First-principles data

* Li4CaMg2Si2N6 (C2/m, monoclinic): PBEsol ΔSCF, scaled to measurement estimated E_abs (Ce³⁺, lowest 4f→5d) 1.91 eV